DFT results

We ran HSE06 hybrid DFT on CaSbIO7 (Imma) and found that its calculated band gap is 2.89 eV.
We ran HSE06 hybrid DFT on K4LiNb3O10 (Cm) and found that its calculated band gap is 4.41 eV.
We ran HSE06 hybrid DFT on NH4InBr2 (P-4m2) and found that its calculated band gap is 1.58 eV.
When NaNbS3 (Pna21) is calculated with DD-r²SCANH with spin-orbit coupling, the calculated band gap is 1.30 eV.
When IrI3 (C2/m) is measured, the band gap is 1.49 eV (powder, 295 K, diffuse reflectance). When iridium triiodide (C2/m) is calculated with HSE06 hybrid DFT, the calculated band gap is 2.24 eV.
When Na2Sn2O3 (Pmn21) is calculated with HSE06 hybrid DFT, the calculated band gap is 2.02 eV.
We ran r2SCAN meta-GGA on Li7Mg4N5 (R3m) and found that its calculated band gap is 1.58 eV.
In experiments on PbBr2 (Pnma), the band gap is 4.1 eV (8 K, two-photon excitation spectroscopy). When PbBr2 (Fm-3m) is calculated with HSE06 hybrid DFT, the calculated band gap is 3.62 eV.
When Ca5Pb3 (P63/mcm) is calculated with r²SCAN+rVV10, the calculated band gap is 0.00 eV.
We ran r2SCAN meta-GGA on KTh2V3O12 (C2/c) and found that its calculated band gap is 3.47 eV.
Measurements on BaNbO2N (alloy, Pm-3m) find a band gap of 1.8 eV (optical absorption edge). We ran HSE06 hybrid DFT on BaNbO2N (Pmc21) and found that its calculated band gap is 3.00 eV.
We ran r2SCAN meta-GGA on SrCaZnBiAs (Cmc21) and found that its calculated band gap is 0.32 eV.
When Y3ZnC (Cmcm) is calculated with r2SCAN meta-GGA, the calculated band gap is 0.00 eV.
When CaMg5Pd2 (Amm2) is calculated with DFT (PBEsol), the calculated band gap is 0.00 eV.
We ran r2SCAN meta-GGA on Zr5CdPb3 (P63/mcm) and found that its calculated band gap is 0.00 eV.
We ran HSE06 hybrid DFT on Ga2AsSeBr (Pmn21) and found that its calculated band gap is 2.26 eV.
We ran evGW0 on K2Li2(SeO3)(SeO4) (Pc) and found that its calculated band gap is 7.63 eV.
In experiments on KYS2 (R-3m), the band gap is 4.01 eV (doped, band edge in photoluminescence excitation). When KYS2 (R-3m) is calculated with HSE06 hybrid DFT, the calculated band gap is 3.32 eV.
We ran r2SCAN meta-GGA on Ba3O2(O2) (Imm2) and found that its calculated band gap is 2.98 eV.
We ran HSE06 hybrid DFT on InSn2Cl5 (I4/mcm) and found that its calculated band gap is 3.71 eV.
We ran GW (G₀W₀@r²SCAN) on betaII-lithium zinc orthosilicate and found that its calculated band gap is 7.23 eV.
When Bi(TeO3)F (P21/m) is calculated with HSE06 hybrid DFT, the calculated band gap is 4.43 eV.
When K2Al2Sb2O7 (P-3m1) is calculated with HSE06 hybrid DFT, the calculated band gap is 4.52 eV.
When SrPb2As2 (R-3m) is calculated with rev-vdW-DF2, the calculated band gap is 0.00 eV.
We ran HSE06 with spin-orbit coupling on NbO2I (Ama2) and found that its calculated band gap is 1.44 eV.
When TlCuThTe3 (Cmcm) is calculated with HSE06 hybrid DFT, the calculated band gap is 1.59 eV.
When SrPtPb (Pnma) is calculated with r2SCAN meta-GGA, the calculated band gap is 0.00 eV.
In experiments on Bi2Te3 (R-3m), the band gap is 0.15 eV (0 K). We ran HSE06+D3 on dibismuth tritelluride (R-3m) and found that its calculated band gap is 0.63 eV.
When Pb2BrF3 (C2/m) is calculated with HSE06 hybrid DFT, the calculated band gap is 4.61 eV.
We ran r²SCAN+U on HgMnF6 (R-3) and found that its calculated band gap is 2.92 eV.
We ran r2SCAN meta-GGA on LiMnN (R-3m) and found that its calculated band gap is 0.46 eV.
When Cs3GaWO6 (P1) (spin polarization neglected) is calculated with r2SCAN meta-GGA, the calculated band gap is 4.04 eV.